C12H10P2Te2 [P1], at 2 GPa; rVV10; calculated Eg 0.50 eV
Nb5Ru [No. 65], +4.5% [001]/[100] shear strain; LDA; calculated Eg 0.00 eV
Sc2FeIn [No. 123]; WC; calculated Eg 0.00 eV
ordered TaTe1.75S0.25 [No. 6], (001) in-plane biaxial strain of +4.5%, no out-of-plane cell relaxation; r²SCAN+D3(BJ); calculated Eg 0.00 eV
PtTa2O6 [No. 136]; LDA (remark: doubtful: a missing or small moment may come from starting with too little spin, or none); calculated Eg 0.00 eV
BaPtTeS6 [No. 149]; LDA; calculated Eg 0.38 eV
W2TaS4Te2 [P3m1]; HSE06+D3(BJ); calculated Eg 0.00 eV
ordered Zr0.5Ti0.5O2 [No. 113], ε_[001] = +2%, uniaxial; GW (G0W0@r²SCAN); calculated Eg 3.81 eV [experiment: unstrained Zr0.5Ti0.5O2 (alloy, Pbcn): band gap 3.65 eV (diffuse reflectance at room temperature)]